Simulation summary

Formula	Space group	System	Functional	Remark	Average volume per atom [A^3/atom]	measured
Nb-Pt-Au compound Nb6PtAu	Pm-3	(001)-plane biaxial strain: -1.6%	DFT-r2SCAN	-	17.1	-
HfNb2N3	P4/mmm	at 3 GPa	DFT-r2SCAN	-	10.9	-
SnGeSi2O8	P3	under 4 GPa	DFT-PBEsol	-	16.5	-
Ba3SrNb2O9 (barium strontium niobium oxide)	P63/mmc	under 4 GPa	DFT-PBE	-	16.3	Ba3SrNb2O9 (P63/mmc) at ambient pressure: volume 16.33 Å³/atom (diffraction)
BaRu2P2 (barium ruthenium phosphide)	I4/mmm	-	PET-OMAD-S (machine-learned potential)	-	19.3	-
δ-MoN	P63mc	(0001)-plane biaxial strain: -0.5%	MACE-MPA-0 (machine-learned potential)	doubtful	9.9	unstrained MoN (P63mc): volume 10.01 Å³/atom (diffraction)
HfZr5N6	C2/m	-1% biaxial strain in the (100) plane	PET-OMAD-S (machine-learned potential)	-	11.6	-
MgO (magnesium oxide)	-	(001)-plane biaxial strain: -1.2%	DFT-PBE	-	9.4	unstrained MgO (Fm-3m): volume 9.34 Å³/atom (296 K, diffraction)
BaPt3O6 (barium platinum oxide)	Cmmm	-	DFT-PBEsol	-	12.9	-
Nb-Co-Al compound NbCoAl2	I-4m2	-	DFT-PBEsol	-	14.2	-
WMoN2 (tungsten molybdenum nitride)	P63/mmc	-	rSCAN	-	10.0	-
bütschliite CaK2C2O6	-	(0001)-plane biaxial strain: -1.5%	DFT-PBE	-	14.2	unstrained CaK2C2O6 (R-3m): volume 13.83 Å³/atom (diffraction)
AlGa2NSb2	I-4m2	-	DFT-PBE	-	22.9	-
rhombohedral BiFeO3	R3c	+1.5% biaxial strain in the (0001) plane	DFT-PBEsol	-	12.3	unstrained BiFeO3 (R3c): volume 12.46 Å³/atom (298 K, diffraction)
GeSi3O8	P321	-	SevenNet-0+D3(BJ) (machine-learned potential)	-	16.2	-
TaGaCGe	P3m1	(0001)-plane biaxial strain: +1%	SevenNet-0 (machine-learned potential)	doubtful: it relaxed to a cell whose proportions differ from the given one's by over 8%	17.2	-